DFT results

Ge₃Si (C2/m) (-0.8% (100) biaxial strain) was studied in DFT-PBEsol, where its cell parameter a equals 7.941 Å, its b equals 7.886 Å, its c equals 6.823 Å, its density ρ equals 4.663 g/cm3, its mean NN distance equals 2.389 Å and its distance from germanium to the closest atom in its first coordination shell equals 2.396 Å.
Within PBE+U, Ba₂LuCr₃O₈ (P4/mmm) is found to have a cell parameter a of 3.945 Å and a c of 11.72 Å.
ZrTaSi₂ (Pmmm) (at p = 8 GPa) was studied in DFT-PBE, where its cell parameter a equals 3.696 Å, its b equals 3.767 Å, its c equals 4.624 Å, its density ρ equals 8.469 g/cm3, its mean NN distance equals 2.639 Å and its distance from tantalum to the closest atom in its first coordination shell equals 2.639 Å.
CuInSSe (I212121) was studied in DFT-PBE, where its cell parameter a equals 5.717 Å, its b equals 5.720 Å, its c equals 11.54 Å, its density ρ equals 5.091 g/cm3 and its mean NN distance equals 2.411 Å.
Within DFT-PBEsol, face-centered cubic iridium is found to have a cell parameter a of 3.833 Å, a density ρ of 22.67 g/cm3, a mean NN distance of 2.711 Å and a d_min(Ir–any atom) of 2.711 Å. Measurements on it find a = 3.831 Å (fcc, 293 K) and a density of 22.5 g/cm³ (fcc, 293 K).
Within DFT-PBEsol, ZrTi3V2N6 (Pmm2) (+0.8% biaxial strain in the (001) plane) is found to have a cell parameter a of 3.015 Å, a b of 4.279 Å, a c of 8.918 Å, a density ρ of 6.073 g/cm3, a mean NN distance of 2.085 Å and a distance from nitrogen to the closest atom in its first coordination shell of 2.034 Å.
Within DFT-PBEsol, AlVO₄ (aluminium orthovanadate) (P4̄2₁m) is found to have a cell parameter a of 4.542 Å, a c of 5.615 Å, a density ρ of 4.069 g/cm3 and a mean NN distance of 1.802 Å.
AlH3 (R-3c) was studied in DFT-PBE (remark: doubtful), where its cell parameter a equals 4.475 Å. When it is measured, a = 4.449, c = 11.804 Å (powder).
Within DFT-PBEsol, BaPb₂Sn₃O₉ (P4/mmm) ([110] axis strained uniaxially by +1.5%) is found to have a cell parameter a of 4.115 Å, a c of 12.23 Å, a density ρ of 8.438 g/cm3, a mean NN distance of 2.212 Å, a distance from oxygen to the closest atom in its first coordination shell of 2.025 Å and a d_max from O to its first coordination shell of 2.062 Å.
NaLaTi₂O₆ (sodium lanthanum titanate) (Amm2) was studied in DFT-PBE, where its cell parameter a equals 7.857 Å, its b equals 5.512 Å, its c equals 5.527 Å, its density ρ equals 4.907 g/cm3 and its mean NN distance equals 2.054 Å.
Within PBE+D3(BJ), HfF₂I₂ (Cmmm) (at p = 0.5 GPa) is found to have a cell parameter a of 4.130 Å, a b of 17.75 Å, a c of 4.124 Å, a density ρ of 5.166 g/cm3, a mean NN distance of 2.329 Å and a distance from fluorine to the closest atom in its first coordination shell of 2.062 Å.
Ni₃AuIn₂ (I4mm) was studied in DFT-PBEsol, where its cell parameter a equals 3.877 Å, its c equals 12.45 Å, its density ρ equals 10.69 g/cm3 and its mean NN distance equals 2.520 Å.
Within DFT-r2SCAN, HfZrTi₂Se₈ (C222) (-1.5% (010) biaxial strain) is found to have a cell parameter a of 7.261 Å, a b of 11.20 Å, a c of 7.263 Å, a density ρ of 5.608 g/cm3, a mean NN distance of 2.555 Å and a distance from titanium to the closest atom in its first coordination shell of 2.534 Å.
Within DFT-PBE, calcite-type zinc(II) carbonate is found to have a cell parameter a of 4.720 Å, a c of 15.26 Å, a density ρ of 4.244 g/cm3 and a mean NN distance of 1.468 Å. As measured, it has a = 4.653, c = 15.025 Å (calcite type (smithsonite), 299 K, X-ray diffraction) and a density of 4.35 g/cm³ (smithsonite, approximate value, gem material).
CoNiSi₂ (Pmc2₁) (+3% (010) biaxial strain) was studied in DFT-PBE, where its cell parameter a equals 3.221 Å, its b equals 5.681 Å, its c equals 5.404 Å, its density ρ equals 5.837 g/cm3, its mean NN distance equals 2.299 Å and its distance from silicon to the closest atom in its first coordination shell equals 2.288 Å.
Ga3AlO6 (Cm) (+1% uniaxial strain along [001]) was studied in DFT-PBEsol, where its cell parameter a equals 12.08 Å, its b equals 3.007 Å, its c equals 5.832 Å, its density ρ equals 5.372 g/cm3, its mean NN distance equals 1.859 Å and its distance from gallium to the closest atom in its first coordination shell equals 1.838 Å.
PbCdSeTe (R3m) was studied in DFT-r2SCAN, where its cell parameter a equals 4.329 Å, its c equals 21.20 Å, its density ρ equals 7.618 g/cm3, its mean NN distance equals 2.987 Å, its distance from lead to the closest atom in its first coordination shell equals 3.103 Å and its d_max from Pb to its first coordination shell equals 3.213 Å.
SrPbSn₂O₆ (I4̄2m) ([110] axis strained uniaxially by -1.5%) was studied in DFT-PBE, where its cell parameter a equals 5.722 Å, its c equals 8.419 Å, its density ρ equals 7.571 g/cm3, its mean NN distance equals 2.184 Å, its distance from tin to the closest atom in its first coordination shell equals 2.059 Å and its d_max from Sn to its first coordination shell equals 2.107 Å.
MgZn₃O₄ (P3m1) (+1.5% (0001) biaxial strain) was studied in DFT-PBE, where its cell parameter a equals 3.342 Å, its c equals 20.73 Å, its density ρ equals 4.712 g/cm3, its mean NN distance equals 2.011 Å, its distance from oxygen to the closest atom in its first coordination shell equals 2.001 Å and its d_max from O to its first coordination shell equals 2.026 Å.
Within DFT-PBEsol, RuCoNi₂Si₈ (Cm) ([100] axis strained uniaxially by +1%) is found to have a cell parameter a of 12.88 Å, a b of 3.791 Å, a c of 6.632 Å, a density ρ of 5.226 g/cm3, a mean NN distance of 2.319 Å and a distance from cobalt to the closest atom in its first coordination shell of 2.294 Å.
Within PBE+D3(BJ), Bi₆TeSe₅ (P3m1) (-1% (0001) biaxial strain) is found to have a cell parameter a of 4.216 Å, a c of 23.07 Å, a density ρ of 8.310 g/cm3, a mean NN distance of 2.946 Å, a distance from bismuth to the closest atom in its first coordination shell of 2.868 Å and a d_max from Bi to its first coordination shell of 3.407 Å.
YSc₄N₅ (C2/m) was studied in DFT-r2SCAN, where its cell parameter a equals 10.75 Å, its b equals 3.240 Å, its c equals 7.952 Å, its density ρ equals 4.666 g/cm3, its mean NN distance equals 2.229 Å and its lattice parameter β (conventional cell) equals 119.5 degrees.
MnOF (Pnma) (-1.5% biaxial strain in the (100) plane) was studied in rev-vdW-DF2, where its cell parameter a equals 11.51 Å, its b equals 3.663 Å, its c equals 3.188 Å, its density ρ equals 4.445 g/cm3, its mean NN distance equals 1.894 Å and its distance from manganese to the closest atom in its first coordination shell equals 1.894 Å.
NiZnSn8 (C222) (+0.75% biaxial strain in the (100) plane) was studied in DFT-PBE, where its cell parameter a equals 6.423 Å, its b equals 11.97 Å, its c equals 6.526 Å, its density ρ equals 7.108 g/cm3, its mean NN distance equals 2.764 Å and its distance from zinc to the closest atom in its first coordination shell equals 2.913 Å.
Within DFT-PBEsol, BaTaO3 (Pm-3m) is found to have a cell parameter a of 4.083 Å, a density ρ of 8.937 g/cm3, a mean NN distance of 2.211 Å, a distance from tantalum to the closest atom in its first coordination shell of 2.041 Å and a d_max from Ta to its first coordination shell of 2.041 Å.
Cd3S2Se (Cm) was studied in DFT-PBEsol, where its cell parameter a equals 15.45 Å, its b equals 4.188 Å, its c equals 9.959 Å, its density ρ equals 5.131 g/cm3, its mean NN distance equals 2.543 Å and its lattice parameter β (conventional cell) equals 105.3 degrees.
In₄PSb₃ (Pmm2) ([001] axis strained uniaxially by +1.2%) was studied in DFT-PBEsol, where its cell parameter a equals 4.483 Å, its b equals 8.988 Å, its c equals 6.404 Å, its density ρ equals 5.505 g/cm3, its mean NN distance equals 2.693 Å and its distance from antimony to the closest atom in its first coordination shell equals 2.795 Å.
Within DFT-PBEsol, PtNiSi₂ (Pmn2₁) is found to have a cell parameter a of 3.499 Å, a b of 5.340 Å, a c of 5.755 Å, a density ρ of 9.572 g/cm3 and a mean NN distance of 2.345 Å.
Within PBE+D3(BJ), nevskite (bismuth monoselenide) (-1.6% (0001) biaxial strain) is found to have a cell parameter a of 4.150 Å, a c of 23.06 Å, a density ρ of 8.342 g/cm3, a mean NN distance of 2.920 Å, a distance from selenium to the closest atom in its first coordination shell of 2.856 Å and a d_max from Se to its first coordination shell of 3.074 Å. When unstrained BiSe (P-3m1) is measured, a = 5.99 Å (298 K) and the density is 7.98 g/cm³.
Within DFT-PBEsol, HfWTi3C5 (R3m) is found to have a cell parameter a of 3.087 Å, a c of 37.86 Å, a density ρ of 9.026 g/cm3, a mean NN distance of 2.171 Å, a distance from carbon to the closest atom in its first coordination shell of 2.158 Å and a d_max from C to its first coordination shell of 2.272 Å.
Within PBE+U, CoZnV₂O₇ (C2) is found to have a cell parameter a of 7.695 Å, a b of 8.388 Å, a c of 10.27 Å and a lattice parameter β (conventional cell) of 111.7 degrees.
Within DFT-r2SCAN, gray tin (elemental tin) (at p = 1 GPa) is found to have a cell parameter a of 6.520 Å, a density ρ of 5.689 g/cm3, a mean NN distance of 2.823 Å, a distance from tin to the closest atom in its first coordination shell of 2.823 Å, a d_max from Sn to its first coordination shell of 2.823 Å and a relative change in volume ΔV/V0 of -2.172 %. In the lab, Sn (grey tin, Fd-3m) at ambient pressure shows a density of 5.75 g/cm³ (293 K). In the lab, Sn (α (grey, cubic), Fd-3m) at ambient pressure shows a = 6.49 Å.